Simulation summary

Within rigid-ion Morse (force field), Ba<sub>3</sub>MgO<sub>4</sub> (Cmmm) is found to have a cell volume per atom of 18 Å³/atom.
stishovite (SiO<sub>2</sub>) (-2% uniaxial strain along [100]) was studied in PET-OMAD-S+D3(BJ) (machine-learned potential), where its cell volume per atom equals 8 Å³/atom. When unstrained SiO2 (P42/mnm) is measured, the volume is 7.75 Å³/atom (diffraction).
SrNaN (Cmcm) was studied in r²SCAN, where its cell volume per atom equals 18 Å³/atom.
MnVFe10 (C2/m) was studied in GGA-PBEsol (remark: doubtful), where its cell volume per atom equals 11 Å³/atom.
BeZn<sub>3</sub>S<sub>2</sub>Se<sub>2</sub> (Amm2) was studied in GGA-PBEsol, where its cell volume per atom equals 19 Å³/atom.
Within r²SCAN, YScSn2 (Amm2) is found to have a cell volume per atom of 26 Å³/atom.
Sr<sub>2</sub>CaNi<sub>3</sub>Si<sub>6</sub> (C2/m) was studied in r²SCAN+rVV10, where its cell volume per atom equals 18 Å³/atom.
Within rev-vdW-DF2, RbSrCaO<sub>6</sub>I (R3) (at 2.5 GPa) is found to have a cell volume per atom of 16 Å³/atom.
Ba<sub>2</sub>HfS<sub>4</sub> (I4/mmm) (-2.25% biaxial strain in the (001) plane) was studied in LDA, where its cell volume per atom equals 25 Å³/atom.
Mg<sub>2</sub>Cd<sub>2</sub>SeS<sub>3</sub> (Imm2) was studied in HSE, where its cell volume per atom equals 20 Å³/atom.
In<sub>3</sub>AlPSb<sub>3</sub> (R3m) was studied in r²SCAN+D3(BJ)-ATM, where its cell volume per atom equals 31 Å³/atom.
Within r²SCAN, Rb<sub>3</sub>Ag<sub>3</sub>Sb<sub>2</sub> (R-3m) is found to have a cell volume per atom of 34 Å³/atom.
Within r²SCAN, Cs<sub>2</sub>MgI<sub>2</sub>Cl<sub>2</sub> (I4/mmm) is found to have a cell volume per atom of 37 Å³/atom.
In<sub>4</sub>As<sub>2</sub>NP (Cm) was studied in MACE-MPA-0 (machine-learned potential), where its cell volume per atom equals 25 Å³/atom.
Within SCAN+rVV10, rucklidgeite (PbBi<sub>2</sub>Te<sub>4</sub>) is found to have a cell volume per atom of 34 Å³/atom.
Within GGA-PBEsol, CaHfSb<sub>2</sub> (Cm) is found to have a cell volume per atom of 27 Å³/atom.
Within GGA-PBEsol, Sn<sub>2</sub>Ge<sub>2</sub>STe<sub>3</sub> (R3m) (-1.5% biaxial strain in the (0001) plane) is found to have a cell volume per atom of 26 Å³/atom.
Within PET-OMat-S (machine-learned potential), Cu<sub>2</sub>CdSiSe<sub>3</sub>Te (Cm) is found to have a cell volume per atom of 24 Å³/atom.
Within GGA-PBEsol, GaAl<sub>2</sub>N<sub>3</sub> (P3m1) (-2% biaxial strain in the (0001) plane) is found to have a cell volume per atom of 10 Å³/atom.
beta-TiCu<sub>3</sub> (-2% uniaxial strain along [010]) was studied in PET-OMAD-S (machine-learned potential), where its cell volume per atom equals 12 Å³/atom.
In<sub>3</sub>GaP<sub>2</sub>Sb<sub>2</sub> (C2) (+1% biaxial strain in the (100) plane) was studied in HSE, where its cell volume per atom equals 29 Å³/atom.
Ta<sub>2</sub>NbSi<sub>6</sub> (C222) was studied in TPSS, where its cell volume per atom equals 14 Å³/atom.
Within AM05, LiLu<sub>2</sub>NbO<sub>6</sub> (R3) is found to have a cell volume per atom of 13 Å³/atom.
BaScSb (P4/nmm) was studied in GGA-PBEsol, where its cell volume per atom equals 32 Å³/atom.